Simulation summary

Heusler NbRu2Al, +1.5% (001) biaxial strain, out-of-plane dimension fixed | DFT-PBEsol | frequency of the lowest Γ-point optical mode (negative values denote imaginary frequencies) 186.0 1/cm
RbKCl2 [Fm-3m] | DFT-r2SCAN | frequency of the lowest Γ-point optical mode (negative values denote imaginary frequencies) 95.78 1/cm
AgCu2AuSn2 [I4mm], sheared by +3.6% between the [110] and [001] axes | DFT-PBEsol | frequency of the lowest Γ-point optical mode (negative values denote imaginary frequencies) 48.09 1/cm
Ni3InSnSe2 [R-3m] | PET-OMat-S (machine-learned potential) | frequency of the lowest Γ-point optical mode (negative values denote imaginary frequencies) 79.53 1/cm
2H-SiC [P63mc], +1.5% shear strain between [1-100] and [11-20] | DFT-r2SCAN | frequency of the lowest Γ-point optical mode (negative values denote imaginary frequencies) 269.6 1/cm | mean high-frequency relative permittivity 6.589 | long-wavelength index of refraction (isotropic average) 2.567; vs observed: unstrained SiC (2H, P63mc): refractive index 2.6686 (at 500 nm); unstrained SiC (P63mc): electronic permittivity 6.51 (in the basal plane, long-wavelength limit of Cauchy fit to measured indices)
LiIn2BiI6 [R3] | DFT-r2SCAN | frequency of the lowest Γ-point optical mode (negative values denote imaginary frequencies) 17.95 1/cm
Hf2SnSSe5 [P3m1], +2.4% uniaxial strain along [11-20], other dimensions held | HSE06+D3(BJ) | frequency of the lowest Γ-point optical mode (negative values denote imaginary frequencies) 21.38 1/cm
CsPbIrH6 [P3m1] | PET-OMAD-S (machine-learned potential) | frequency of the lowest Γ-point optical mode (negative values denote imaginary frequencies) 45.08 1/cm